DFT results

r²SCAN+U predicts that Be2CrF6 [P-1] has a maximum on-site magnetic moment of 2.92 Bohr magnetons, a saturation magnetic polarisation Js of 0.00 T and an energy by which FM order is favored over the best competing order of -178 meV per magnetic atom. r2SCAN meta-GGA gives Sr2HfGeO6 [I4/m, No. 87] a formation energy from the elements of -3.08 eV per atom. r²SCAN+rVV10 gives Li2AuBi [Cmcm, No. 63] a total magnetic moment per atom of 0.00 μB per atom. HSE06 hybrid DFT gives SrZnBiH [P63mc, No. 186] a theoretical minimum direct band gap of 1.02 eV. r²SCAN+rVV10 predicts that LaGaO3 [Imma, No. 74] has a cell volume per atom of 11.7 Å3/atom. Measurements on LaGaO3 (Pnma) find a volume of 11.74 Å³/atom (diffraction). HSEsol predicts that BaHgO2 [R-3m, No. 166] has a theoretical bandgap energy of 3.89 eV. DFT (PBE) gives Li3In2 [R-3m, No. 166] a cell volume per atom of 19.2 Å3/atom. When it is measured, the volume is 19.18 Å³/atom (diffraction). HSE06 hybrid DFT predicts that KBa4Sb3O [I4/mcm, No. 140] has a theoretical bandgap energy of 1.63 eV. r2SCAN meta-GGA gives V3Fe2SiC3 [P4/mmm] a total magnetic moment per atom of 0.00 μB per atom. rev-vdW-DF2 predicts that CuTaS3 [Cmcm, No. 63] has a theoretical bandgap energy of 0.00 eV. In experiments on CuTaS3 (Pnma), the band gap is 1.24 eV (photoluminescence). DFT (PBE) gives LaAuSn [P63mc] a cell volume per atom of 26.6 Å3/atom. r2SCAN meta-GGA predicts that scheelite-type LiBiF4 has a mass density of 6.23 g cm⁻³, a decomposition energy ΔEd (compound minus competing phases) of -1 meV per atom and a cohesive energy per atom of 4.03 eV per atom. r²SCAN+rVV10 gives Cs2Hg5Cl12 [C2/m, No. 12] a total magnetic moment per atom of 0.00 μB per atom. r²SCAN+D4 predicts that La3SbO3F3 [R-3m, No. 166] has a formation energy from the elements of -3.74 eV per atom. r2SCAN meta-GGA predicts that Cs2Zr2O5 [P-6m2, No. 187] has a mass density of 4.71 g cm⁻³, a decomposition energy ΔEd (compound minus competing phases) of 70 meV per atom and a cohesive energy per atom of 5.95 eV per atom. DFT (PBE) gives Ag2V4O11 [C2/m, No. 12] a cell volume per atom of 17.6 Å3/atom.